crystal, space group, system, theory, remark, result, measured
MgScHfFe, P4mm, -, r2SCAN+rVV10, -, E_form 0.0 eV atom⁻¹, -
Mn2Pt9Pd, P4/mmm, "neutral vacant Pt site (site 1 of 4), 48 atoms/cell", r2SCAN, -, electronic DOS in a window of about ±0.4 eV centered on the Fermi energy 0.907 states/eV per atom; spin polarisation of the electronic states near the Fermi level 7.82 %; maximum atom-resolved spin moment 4.183 Bohr magnetons, -
WPdNi4, F-43m, "neutral vacant W site, 24 atoms/cell", HSE06, -, electronic DOS in a window of about ±0.4 eV centered on the Fermi energy 0.561 states/eV per atom, -
HfRuGa5, P4/mmm, "W-for-Hf substitution, substituted fraction x = 1/4", PBEsol, -, energy of substitution 2.8 eV, -
VOF3, Cmc21, -, PET-OMAD-S+D3(BJ) (machine-learned potential), doubtful: it relaxed to a cell whose proportions differ from the given one's by over 8%, V/N 13 Å3/atom, "VOF3 (P21/c): volume 13.02 Å³/atom (183 K, diffraction)"
Th2NBiO, I-4m2, "(100) surface, 8.1 Å film", HSE06, doubtful, electron work function 3.1 eV, -
TlMnVCl6, P312, "neutral vacant Cl site, 27-atom supercell, referenced to the pure elements", LDA, doubtful: it includes the strain energy of another functional's geometry, defect formation enthalpy ΔH_f 3.1 eV, -
V2Pd3, I4/mmm, "Pt-for-Pd substitution (next to 4 Pd and 8 V), substituted fraction x = 1/15", HSE06, doubtful: it includes the strain energy of another functional's geometry, energy of substitution -0.9 eV, -